DFT results

Task: estimate the LDA result for monoclinic MgSnZn<sub>4</sub>O<sub>6</sub> (Cm).
Answer: electron band mass 0.41 mₑ

Q: What does PBE give for the (110) antifluorite Li<sub>2</sub>Te surface (11.5 Å slab)?
A: The surface energy σ is 0.3 J/m².

Task: estimate the r2SCAN result for the (11-20) rhombohedral ZrNbCN surface (R3m) (6.4 Å slab) (remark: doubtful).
Answer: DOS within ~0.2 eV of E<sub>F</sub> 0.398 states/eV per atom

Measurements on NaZnSb (P4/nmm) find a = 4.442 Å.
Q: What does PBEsol give for tetragonal NaZnSb (P4/nmm)?
A: The lattice parameter a is 4.396 Å, the length of lattice vector c is 7.399 Å, the theoretical density is 4.880 g/cm^3, the mean NN distance is 2.903 Å and the minimum interatomic distance is 2.748 Å.

Task: estimate the PBEsol result for a nanosheet of HfSnSe<sub>3</sub>S (remark: doubtful: it includes the strain energy of another functional's geometry).
Answer: ΔH<sub>f</sub> -0.8 eV/atom

Q: What does HSE03 give for SnPbZrTiO6 (Pmm2)?
A: The calculated band gap is 2.4 eV.

Task: estimate the SevenNet-l3i5 (machine-learned potential) result for a neutral vacant Si site (Va<sub>Si</sub>) in alpha-MoSi<sub>2</sub> (27-site supercell, μ_Si at the Si-rich limit).
Answer: E<sub>f</sub> 1.2 eV

Q: What does SevenNet-0 (machine-learned potential) give for an Al dopant on a Ge site (Al<sub>Ge</sub>) (site 1 of 2) in monoclinic ordered GeS<sub>0.5</sub>Te<sub>0.5</sub> (Cm) (1 out of 18) (remark: doubtful: it relaxed to a cell whose proportions differ from the given one's by over 8%)?
A: The ΔE<sub>sub</sub> is -0.9 eV.

Task: estimate the PET-OMAD-S (machine-learned potential) result for the (100) tetragonal PdF<sub>4</sub> surface (I4<sub>1</sub>md) (6.6 Å slab).
Answer: surface energy σ 0.7 J/m²

Task: estimate the PET-MAD-S 1.6 (machine-learned potential) result for the (11-20) WC-type NbN surface (P-6m2) (7.3 Å slab).
Answer: surface energy σ 3.3 J/m²

Q: What does PBE give for cubic NbO (Pm-3m)?
A: The DOS within ~0.4 eV of E<sub>F</sub> is 0.403 states/eV per atom.

Q: What does PBEsol give for the (11-20) surface of In3Ga2P2As3 (R3m) (6.2 Å film)?
A: The electron affinity is 4.7 eV.